Calculated properties

At the r²SCAN+rVV10 level, hexagonal antiperovskite Ba3SbN shows a max. principal κ_L (300 K, BTE, r2SCAN) of 2.67 W m-1 K-1.

At the r2SCAN level, Nb2AlC MAX phase (P63/mmc) shows a cell volume per atom of 14.6 Å3/atom.

According to r²SCAN+rVV10, RbLaNb2O7 (Imma) has a cell volume per atom of 15.1 Å3/atom.

According to r2SCAN, Hf3Sn (I4/mmm) has a square root of the Fermi-surface average of v_F² of 4.93 10⁵ m/s.

According to HSE06, CoIn6O12 (R-3) has a calculated energy gap of 0.40 eV.

At the r2SCAN level, LiB6 (Pm-3m) shows a plasma energy (minimum over polarisation directions) of 5.12 eV, a principal plasma energy ratio ħω_p,mid/ħω_p,max of 1, a solar-weighted absorptance of a planar surface of 33 %, a luminous transmittance in daylight (10 nm film) of 95 %, a Q_LSP (−ε′/ε″) at 800 nm of 7.00 and a reflectance (800 nm) of 91 %.

According to r²SCAN+U, CrTaO4 (I41md) has a cell volume per atom of 10.9 Å3/atom.

Experiment gives CaWO4 (I41/a) a formation enthalpy of -1641 kJ/mol, or -2.835 eV/atom (tetragonal). At the r2SCAN level, scheelite CaWO4 shows a formation enthalpy of -2.88 eV/atom.

At the r2SCAN level, Mg2Au (I4/mcm) shows a compression modulus of 67 GPa.

According to r²SCAN, harmonic, VBO4 (I-4) has a lowest optical phonon frequency ω_opt(Γ) in r2SCAN (< 0 if imaginary) of 117 cm-1, a highest q = 0 phonon frequency from the analytic part of the r2SCAN dynamical matrix of 1068 cm-1, a min. cell-doubling phonon freq. (r2SCAN, imaginary as negative) of -14 cm-1 and a highest lattice vibrational frequency from the r2SCAN meta-GGA of 1130 cm-1.

In experiments on MnTe (F-43m), the bulk modulus is 37 GPa (film, from Brillouin-scattering elastic constants). At the r2SCAN level, MnTe (F-43m) shows a compression modulus of 40 GPa.

According to PBEsol, Ni2Zn2Ge (P-3m1) (wavelength: 555, thickness: 200) has a plasma energy (minimum over polarisation directions) of 5.01 eV, a principal plasma energy ratio ħω_p,mid/ħω_p,max of 1, a reflectance (555 nm) of 49 %, a Q_LSP (−ε′/ε″) at 555 nm of 0.08, a CIELAB lightness of 75.3 and a CIELAB a* of 4.

At the perturbation theory (r²SCAN) level, SrSn2O3 (P21/c) (temperature: 600, bands: hse06, carriers: holes, doping: 19) shows a clamped-ion permittivity ε_∞ used for AMSET transport calculations of 5.1.

According to PBEsol, the (10-12) facet of Zr5Sb3O (P63/mcm) has a surface energy γ of 1.24 J m-2.

At the Boltzmann equation in r²SCAN+rVV10 level, DyICl2 (Cmcm) (temperature: 300) shows a mean phonon thermal conductivity κ_ph at 300 K calculated using r2SCAN with van der Waals corrections of 2 W m-1 K-1, a lattice thermal conductivity along the least conductive direction at 300 K (BTE, r2SCAN) of 0.67 W m-1 K-1, a max-to-min anisotropy ratio of the phonon thermal conductivity at 300 K from r²SCAN BTE calculations of 5.49, a r2SCAN BTE mode-averaged phonon linewidth normalized by frequency at 300 K of 2.97 % and a relative coherence contribution to the lattice thermal conductivity at 300 K (BTE, r2SCAN) of 4.32 %.

According to HSE06, on the structure from r²SCAN+U, of the electrons alone, at long wavelengths, orthorhombic Cr2Mo3O12 (Pbcn) has a birefringence magnitude of 0.042 and an optical index n of 1.894.